DFT results

| Compound | Space group | Case | Theory | Calculated VBM–CBM gap [eV] | measured |
|---|---|---|---|---|---|
| CCaN2 | R-3m, rhombohedral | +4.5% uniaxial strain along [0001] | PBEsol | 3.43 | - |
| B1 CTa | - | - | rev-vdW-DF2 | 0.00 | - |
| cubic AsB | F-43m, cubic | +0.8% biaxial strain in the (111) plane | PBE0 | 2.50 | unstrained AsB (F-43m): band gap 1.8 eV (approximate value) |
| rocksalt BrK | - | - | HSE06@PBE | 5.59 | band gap 7.4 eV |